Calculated properties

Calculations on MgZnGe2O6 (R3) with r2SCAN (remark: without LO-TO splitting) yield a highest phonon wavenumber at q = 0 (without LO–TO splitting) of 710 cm-1.
Calculations on PbHgZn6S8 (P3m1) with PET-MAD-S 1.6 (machine-learned potential) (remark: without LO-TO splitting) yield a highest phonon wavenumber at q = 0 (without LO–TO splitting) of 339 cm-1.
Calculations on ordered Ga0.5Al0.5Sb (P-4m2) with r2SCAN (remark: without LO-TO splitting) yield a highest phonon wavenumber at q = 0 (without LO–TO splitting) of 328 cm-1.
With PBEsol+D3, we obtain for ordered Cd0.5Hg0.5S0.5Se0.5 (P3m1) (-1.6% axial strain in the [0001] direction) (remark: without LO-TO splitting) a highest phonon wavenumber at q = 0 (without LO–TO splitting) of 283 cm-1.
With MACE-MPA-0 (machine-learned potential), we obtain for CdTiO2Se (P4/mmm) (remark: without LO-TO splitting) a highest phonon wavenumber at q = 0 (without LO–TO splitting) of 404 cm-1.
Calculations on beta-quartz silica ((10-10) biaxial strain, ε_∥ = +3%, ε_⊥ = 0) with Vashishta (force field) (remark: without LO-TO splitting) yield a highest phonon wavenumber at q = 0 (without LO–TO splitting) of 527 cm-1. As measured, unstrained SiO2 (rutile (stishovite), P42/mnm) has a highest zone-centre phonon of 967 cm⁻¹ (Raman scattering).
Calculations on L12 Cu3Ag (Pm-3m) ((001) biaxial strain, ε_∥ = +2%, ε_⊥ = 0) with PET-OMat-S (machine-learned potential) (remark: without LO-TO splitting) yield a highest phonon wavenumber at q = 0 (without LO–TO splitting) of 197 cm-1.
With PBEsol, we obtain for rutile tin dioxide (P42/mnm) (+1.6% axial strain in the [001] direction) (remark: without LO-TO splitting) a highest phonon wavenumber at q = 0 (without LO–TO splitting) of 734 cm-1. Experiment gives unstrained SnO2 (rutile (cassiterite), P42/mnm) a highest zone-centre phonon of 773 cm⁻¹ (Raman).
Calculations on ordered PbTi0.5Hf0.5O3 (P4/mmm) with SevenNet-l3i5 (machine-learned potential) (remark: without LO-TO splitting) yield a highest phonon wavenumber at q = 0 (without LO–TO splitting) of 770 cm-1.
With LDA, we obtain for ordered Na0.5Li0.5S (P63/mmc) (remark: without LO-TO splitting) a highest phonon wavenumber at q = 0 (without LO–TO splitting) of 403 cm-1.
With LDA, we obtain for cubic silver oxide (Pn-3m) (remark: without LO-TO splitting) a highest phonon wavenumber at q = 0 (without LO–TO splitting) of 600 cm-1. Experimentally, it has a highest zone-centre phonon of 540 cm⁻¹ (powder, 300 K, far-infrared absorption).
Calculations on MgZrF6 (Fm-3m) (at 10 GPa) with PBE (remark: without LO-TO splitting) yield a highest phonon wavenumber at q = 0 (without LO–TO splitting) of 731 cm-1.
Calculations on δ-tungsten mononitride (+3.6% strain along the [1-100] axis, no transverse cell relaxation) with LDA (remark: without LO-TO splitting) yield a highest phonon wavenumber at q = 0 (without LO–TO splitting) of 468 cm-1.
Calculations on In3P2As (I-4m2) with PET-OMAD-S (machine-learned potential) (remark: without LO-TO splitting) yield a highest phonon wavenumber at q = 0 (without LO–TO splitting) of 314 cm-1.
Calculations on TiVC2 (P4/mmm) with PBE (remark: without LO-TO splitting) yield a highest phonon wavenumber at q = 0 (without LO–TO splitting) of 673 cm-1.
With PBE, we obtain for Ca4PNbS8 (C2/m) (remark: without LO-TO splitting) a highest phonon wavenumber at q = 0 (without LO–TO splitting) of 387 cm-1.
With GFN1-xTB (tight binding), we obtain for silicon carbide (SiC) (R-3m) (+1.6% strain along the [11-20] axis, no transverse cell relaxation) (remark: without LO-TO splitting) a highest phonon wavenumber at q = 0 (without LO–TO splitting) of 822 cm-1. When unstrained SiC (3-layer polytype, F-43m) is measured, the highest zone-centre phonon is 795 cm⁻¹ (Raman).
With PET-MAD-S 1.6+D3(BJ) (machine-learned potential), we obtain for ordered Hg0.25Cd0.75S0.5Se0.5 (Pmm2) (remark: without LO-TO splitting) a highest phonon wavenumber at q = 0 (without LO–TO splitting) of 268 cm-1.
Calculations on CsSe2O6 (Fd-3m) with r2SCAN+D4 (remark: without LO-TO splitting) yield a highest phonon wavenumber at q = 0 (without LO–TO splitting) of 545 cm-1.
With AM05, we obtain for WGeO4 (Cmmm) (remark: without LO-TO splitting) a highest phonon wavenumber at q = 0 (without LO–TO splitting) of 672 cm-1.
Calculations on ScIn3B3 (R3m) with PET-OMat-S (machine-learned potential) (remark: without LO-TO splitting) yield a highest phonon wavenumber at q = 0 (without LO–TO splitting) of 996 cm-1.
Calculations on sulvanite-type Cu3TaS4 (P-43m) (on the lattice of Cu3TaSe4) with PBE (remark: without LO-TO splitting) yield a highest phonon wavenumber at q = 0 (without LO–TO splitting) of 407 cm-1. Experimentally, Cu3TaS4 (P-43m) has a highest zone-centre phonon of 413 cm⁻¹ (nanostructure, Raman).
With PET-OMAD-S (machine-learned potential), we obtain for B2NP (P-4m2) (remark: without LO-TO splitting) a highest phonon wavenumber at q = 0 (without LO–TO splitting) of 906 cm-1.
With PBEsol, we obtain for RhPtAl2 (P4/mmm) (under biaxial strain of -0.75% in the (001) plane) (remark: without LO-TO splitting) a highest phonon wavenumber at q = 0 (without LO–TO splitting) of 391 cm-1.
With RPBE, we obtain for ordered Cd0.5Hg0.5Te (P-4m2) (remark: without LO-TO splitting) a highest phonon wavenumber at q = 0 (without LO–TO splitting) of 124 cm-1.
Calculations on Sc2AlN3 (I4/mmm) with PBE (remark: without LO-TO splitting) yield a highest phonon wavenumber at q = 0 (without LO–TO splitting) of 699 cm-1.
Calculations on CaTeO4 (Cmcm) with PBEsol (remark: without LO-TO splitting) yield a highest phonon wavenumber at q = 0 (without LO–TO splitting) of 815 cm-1.
With RPBE, we obtain for anatase (titanium dioxide) (under biaxial strain of -3% in the (110) plane) (remark: without LO-TO splitting) a highest phonon wavenumber at q = 0 (without LO–TO splitting) of 610 cm-1. Experimentally, unstrained TiO2 (anatase, I41/amd) has a highest zone-centre phonon of 639 cm⁻¹ (powder, Raman).
With MACE-MPA-0 (machine-learned potential), we obtain for IrPtAu2 (P-6m2) (remark: without LO-TO splitting) a highest phonon wavenumber at q = 0 (without LO–TO splitting) of 131 cm-1.
Calculations on SrBi2O6 (P-31m) (-1.5% axial strain in the [0001] direction) with BLYP (remark: without LO-TO splitting) yield a highest phonon wavenumber at q = 0 (without LO–TO splitting) of 501 cm-1.
Calculations on Mg3Sb2P4 (P-43m) (under biaxial strain of +2.4% in the (001) plane) with PBEsol (remark: without LO-TO splitting) yield a highest phonon wavenumber at q = 0 (without LO–TO splitting) of 319 cm-1.
With rev-vdW-DF2, we obtain for vanadium disulfide (VS2) (P-3m1) (remark: without LO-TO splitting) a highest phonon wavenumber at q = 0 (without LO–TO splitting) of 430 cm-1. When it is measured, the highest zone-centre phonon is 390 cm⁻¹ (powder, 5 K, far-infrared absorption in a CsI pellet).